Calculated properties

crystal	symmetry	system	method	remark	computed energy gap [eV]	experiment
TaMoS2Te2	P3m1	-	LAK	-	0.00	-
ZnSnO2	P4mm	at 6 GPa	HSE06@PBE	-	1.23	-
CdZnSSe	P3m1	-	DFT-PBEsol	-	0.58	Cd0.5Zn0.5S0.5Se0.5 (wurtzite, P63mc): band gap = 2.43 eV (film, 300 K, optical transmission)
IrCo2	P-3m1	-	MS2	not the ground state	0.00	-
Ga3AlO6	Cm	-	HSE06@PBE	-	4.53	Al0.5Ga1.5O3 (alloy, monoclinic beta, C2/m): band gap = 5.15 eV (film, XPS energy loss onset)
AlB2-type TiB2	P6/mmm	-3% biaxial strain in the (11-20) plane	DFT (r2SCAN)	-	0.00	unstrained TiB2 (P6/mmm): band gap = 0 eV (a metal, no gap)
211 MAX phase Nb2AlC	-	-	DFT-PBEsol	-	0.00	band gap = 0 eV (a metal, no gap)
MgInAlO4	Imma	(001) biaxial strain, ε_∥ = -2.25%, ε_⊥ = 0	DFT-PBEsol	-	2.93	-
PbSeO3	P21/m	-0.8% biaxial strain in the (001) plane	DFT (LDA)	-	2.68	unstrained PbSeO3 (P21/m): band gap = 3.17 eV
Ir4CoCu4Al7	Cmm2	(100) plane strained biaxially by -2.25%	DFT (r2SCAN)	-	0.00	-
Cd2SSe	Cm	ordering with Cm symmetry, 56% of pairs unlike	HSE06@PBE	-	1.55	-
Ta2WReS8	Pmm2	(010) plane strained biaxially by +2%	DFT (LDA)	-	0.00	-
KRbFBr	Pmmm	-	HSE06@PBE	-	5.82	-
YLuSbBi	R3m	constrained to the YLuAsBi lattice	DFT-PBE	-	0.00	-
Zn2LaTaN4	I-4m2	-	DFT-PBE	-	0.00	-
Y2Si2O7	C2/m	constrained to the Sc2Si2O7 lattice	DFT-PBE	-	5.32	-
HfN	Fm-3m	constrained to the TiN lattice	AM05	-	0.00	-
AuInSeTe	P3m1	at 4 GPa	hybrid DFT (HSE06)	-	0.00	-
As4Se3S3	-	2D sheet, uniaxial strain of +4% parallel to the shortest primitive vector	PBE0@PBE	-	3.35	-
InGaAl2O6	Cm	uniaxially strained by +1.5% along [001], zero transverse strain	DFT (LDA)	-	2.61	-
TaNbO4	Cmmm	at 6 GPa	DFT-PBE	-	0.00	-
SnSiO4	Cmmm	+1% biaxial strain in the (001) plane	DFT-PBE	-	2.01	-
HfNb2ZrSi4	Pmmm	at 10 GPa	vdW-DF-C09	-	0.00	-
HfWO5	Pmm2	-	HSE06@PBE	-	1.33	-
wurtzite HgSe	P63mc	-	WC	-	0.00	HgSe (F-43m): band gap = 0.0 eV (zero-gap material)
WMo3S2Se6	P3m1	-	rVV10	-	0.48	-
NaAg3S2	Fd-3m	-	PW91	-	1.16	-
Sr2TiGeO6	Fm-3m	-	GW (G₀W₀@PBE)	-	4.41	-
LiNiGa	P-62m	on the lattice of TiNiGa	DFT (LDA)	-	0.00	-
In2GaAlO6	P-6m2	-	DFT-PBEsol	-	1.54	-
CrTaO4	Cmmm	(001) plane strained biaxially by -2%	hybrid DFT (HSE06)	doubtful: the step to a band edge, which was taken from another method's bands, may not hold here	2.32	unstrained CrTaO4 (alloy, P42/mnm): band gap = 2.82 eV (UV-vis diffuse reflectance)
PdPt2Ni	Pmmm	-3.6% uniaxial strain along [010]	DFT (LDA)	-	0.00	-